- O₉PrTa₃ (space group P2₁/m): DFT (r2SCAN) (remark: 4f levels left out) calculated band gap 3.75 eV
- Ni₃PdSn₄ (space group P2₁/m): DFT (r2SCAN) calculated band gap 0.00 eV
- NiSe (space group R-3m): r2SCAN+rVV10 calculated band gap 0.00 eV
- FeSi₂ (space group Cmce): hybrid DFT (HSE06) calculated band gap 1.63 eV [observed: band gap = 0.87 eV (direct, optical absorption)]
- Mo₂Na₂O₁₁Se₂ (space group C2/c): hybrid DFT (HSE06) calculated band gap 4.01 eV
- CdCrO₄ (space group I4₁/a): hybrid DFT (HSE06) calculated band gap 2.66 eV
- BiMg2FeO6 (space group R3): hybrid DFT (HSE06) calculated band gap 2.53 eV
- BeC₆₄O₆₄Ru₁₅ (space group C2/m): hybrid DFT (HSE06) calculated band gap 0.98 eV
- O₃Rb₂Ti (space group Cmce): G0W0 with spin-orbit coupling calculated band gap 6.64 eV
- Ag2TiTeO6 (space group R3): hybrid DFT (HSE06) calculated band gap 2.45 eV
- Mn6SbO12 (space group R-3): hybrid DFT (HSE06) calculated band gap 0.00 eV
- F₄₄Pa₃RuSr₈ (space group P1): hybrid DFT (HSE06) calculated band gap 2.63 eV
- GaPt₃ (space group P4/mbm): DFT (r2SCAN) calculated band gap 0.00 eV
- O₃₂Si₈SnZn₁₅ (space group P1): r2SCANh calculated band gap 2.44 eV
- GaTaF6 (space group Fm-3m): hybrid DFT (HSE06) calculated band gap 5.34 eV
- Ga₄HgSb₄Te (space group R3m), start: r²SCAN: GW (G0W0@r2SCAN) calculated band gap 0.46 eV
- Ir₂Si (space group Pnma): DFT (r2SCAN) calculated band gap 0.00 eV
- RbSr2BiO5 (space group Immm): hybrid DFT (HSE06) calculated band gap 2.78 eV
- O₆Sr₄Zr (space group R-3c): hybrid DFT (HSE06) calculated band gap 5.17 eV
- CaCd₃O₄ (space group Cmmm): hybrid DFT (HSE06) calculated band gap 1.59 eV
- BaSn3O7 (space group P-62c): hybrid DFT (HSE06) calculated band gap 2.75 eV
- Ag₂GeHgSTe₃ (space group Cm): hybrid DFT (HSE06) calculated band gap 0.75 eV
- RbSn3Te4 (space group Cmmm): r2SCAN+rVV10 calculated band gap 0.00 eV
- stannite-type Cu₂MgS₄Sn: hybrid DFT (HSE06) calculated band gap 1.51 eV [observed: band gap = 1.6 eV]
- BaAg2SiS4 (space group I222): DD-RSH-CAM with spin-orbit coupling calculated band gap 2.50 eV [observed: BaAg2SiS4 (tetragonal, I-42m): band gap = 2.2 eV]
- Li₂Pb₂S₃ (space group R-3m): HSE06+D3 calculated band gap 1.54 eV
- Zn3In2S6 (space group P3m1): hybrid DFT (HSE06) calculated band gap 0.77 eV [observed: band gap = 2.74 eV (powder, diffuse reflectance)]
- SeSnY₂ (space group I4₁/amd): DFT (r2SCAN) calculated band gap 0.00 eV
- GaSn₂Ta₅ (space group I4/mcm): DFT (PBEsol) calculated band gap 0.00 eV
- BiGa2S4 (space group P4/nnc): hybrid DFT (HSE06) calculated band gap 3.27 eV
- Ca₂O₇Sb₂ (space group Imma): DFT (r2SCAN) calculated band gap 2.73 eV [observed: band gap = 3.6 eV (powder)]
- Ag₄Ga₃O₃₂RhS₈ (space group C2/m): r2SCANh calculated band gap 3.34 eV